{"formula": "argutite (germanium(IV) oxide)", "case": "-1% strain applied along the [110] axis", "xc": "DFT (LDA)", "lowest Γ-point phonon frequency excluding acoustic modes (imaginary reported as negative) [cm⁻¹]": 147.7, "average high-frequency dielectric constant": 4.300, "static refractive index n(0) averaged over directions": 2.074, "experiment": "unstrained GeO2 (P42/mnm): electronic permittivity 4.1 (in the basal plane); unstrained GeO2 (tetragonal, rutile, P42/mnm): refractive index 2.05"}
{"formula": "BaSnTe", "sg": "P-6m2", "xc": "N12", "electronic density of states near the Fermi level (within about 0.2 eV) [states/eV per atom]": 0.546, "average electron speed at the Fermi level [10⁵ m/s]": 5.984, "intraband plasma frequency ωp (isotropic average) [eV]": 4.258, "ab-plane unscreened plasma frequency [eV]": 4.266, "free-carrier plasma energy in the c direction [eV]": 4.241, "direction-averaged ρλ [10⁻¹⁶ Ω m²]": 18.49}
{"formula": "CsScCdI6", "sg": "P312", "xc": "PET-MAD-S 1.6 (machine-learned potential)", "remark": "without LO-TO splitting", "highest Γ-point phonon frequency [cm⁻¹]": 217}
{"formula": "KBa2SbO", "sg": "P4/mmm", "xc": "DFT (PBEsol)", "incompressibility [GPa]": 41}
{"formula": "W2InGaO8", "sg": "Imm2", "xc": "DFT (PBEsol)", "remark": "without LO-TO splitting", "highest Γ-point phonon frequency [cm⁻¹]": 761}
{"formula": "Mo3W", "sg": "Pm-3n", "case": "on the lattice of Ta3W", "xc": "DFT (PBEsol)", "calculated electronic band gap [eV]": 0.0}
{"formula": "LiScNiSi", "sg": "F-43m", "case": "+1.2% biaxial strain in the (001) plane", "xc": "DFT (r2SCAN)", "lowest Γ-point phonon frequency excluding acoustic modes (imaginary reported as negative) [cm⁻¹]": 201.7}
{"formula": "germanium carbide", "sg": "P-6m2", "case": "(0001) biaxial strain, ε = -2%", "xc": "hybrid DFT (HSE06)", "calculated electronic band gap [eV]": 1.1}
{"formula": "ScNiCoIn", "sg": "F-43m", "xc": "DFT (PBEsol)", "Debye temperature from elastic constants [K]": 378.7}
{"formula": "Ca4N2HCl", "sg": "R-3m", "xc": "PBE0", "calculated electronic band gap [eV]": 4.0}
{"formula": "CdSiN2", "sg": "I-42d", "case": "(001) biaxial strain, ε = -2.4%", "xc": "DFT (LDA)", "E_strain [meV/atom]": 9.969, "average in-plane stress (tensile positive) [GPa]": -6.017}
{"formula": "Cu3Te2", "sg": "P4mm", "xc": "WC", "electronic density of states near the Fermi level (within about 0.2 eV) [states/eV per atom]": 0.409}
{"formula": "PdNb2Te6", "sg": "C2/m", "xc": "r²SCAN+rVV10", "electronic density of states near the Fermi level (within about 0.2 eV) [states/eV per atom]": 0.274}
{"formula": "TiWC2", "sg": "R3m", "xc": "DFT (r2SCAN)", "remark": "without LO-TO splitting", "highest Γ-point phonon frequency [cm⁻¹]": 755}
{"formula": "SnGe7", "sg": "P3m1", "xc": "DFT (r2SCAN)", "ΔEf [eV/atom]": 0.0}
{"formula": "SnGe5C2", "sg": "Cmm2", "xc": "DFT (r2SCAN)", "ρ [g/cm3]": 5.797, "avg. NN distance rNN [Å]": 2.192, "a [Å]": 7.324, "unit-cell edge length b [Å]": 7.415, "c lattice constant [Å]": 5.336, "mean distance between the carbon site and the 4 closest atoms [Å]": 2.150}